Calculated properties

| crystal | space group | measured | functional | volume [Å³/atom] |
|---|---|---|---|---|
| monoclinic Si3C2 | #8 | - | GGA-PBE | 12.0 |
| 1T-TaS2 | - | TaS2 (Fmm2): volume 35.06 Å³/atom (diffraction) | rVV10 | 19.9 |
| delta-GaSe | #186 | volume 24.41 Å³/atom (diffraction) | r2SCAN+D3(BJ) | 24.5 |
| hexagonal RbSrCO3F | #187 | volume 16.65 Å³/atom (293 K, diffraction) | r²SCAN | 16.6 |
| orthorhombic TaW3Mo2 | #38 | - | EAM (force field) | 16.1 |
| layered LiCoO2 | R-3m | volume 8.06 Å³/atom (diffraction) | r²SCAN | 7.9 |
| cubic Li4Zn4AsP3 | #215 | - | LDA | 15.0 |
| trigonal PbSiGe2 | #156 | - | GGA-PBEsol | 26.1 |